compound; space group; system; observed; theory; remark; volume [Å³/atom]
Ga5N2P2As; R3m, no. 160; [0001] axis strained uniaxially by +2%; -; PET-MAD-S 1.6 (machine-learned potential); -; 17.2
tellurium; C2/m, no. 12; -; Te (P3121): volume = 33.99 Å³/atom (diffraction); PBE+D3; doubtful: it relaxed to a cell whose proportions differ from the given one's by over 8%; 32.5
ordered W0.5Mo0.5N; P3m1, no. 156; [11-20] axis strained uniaxially by +1.2%; -; GGA-PBEsol; -; 10.0
CoNiGeSi; Pmn21, no. 31; [010] axis strained uniaxially by -1.2%; -; LDA; -; 12.0
CaZnAsBr; R3m; -; -; MACE-MPA-0 (machine-learned potential); doubtful: it relaxed to a cell whose proportions differ from the given one's by over 8%; 34.4
W2Nb; I4/mmm, no. 139; -; -; SevenNet-0 (machine-learned potential); -; 16.8
LaNi4Cu; P-6m2; +1.5% uniaxial strain along [0001]; -; CHGNet 0.3.0 (machine-learned potential); -; 14.5
AuCu3Sn4; P2/m; +1.5% uniaxial strain along [100]; -; SevenNet-l3i5 (machine-learned potential); -; 20.5
Mn2PCl; P4mm, no. 99; -; -; LDA; -; 16.5
CoNi3GeSi3; Pm, no. 6; under biaxial strain of +2% in the (010) plane; -; r²SCAN; -; 12.2
wurtzite-derived magnesium germanium nitride; -; under biaxial strain of +1% in the (100) plane; -; LDA; -; 11.6
TiNbAl6; Cmmm; -1% uniaxial strain along [100]; -; GGA-PBE; -; 15.9